DFT results

When CuBS2 in I-42d (+1.6% biaxial strain in the (100) plane) is calculated with HSE06, the theoretical energy gap is 2.9 eV. Experiment gives unstrained CuBS2 (I-42d) a band gap of 3.61 eV (powder, UV-Vis diffuse reflectance).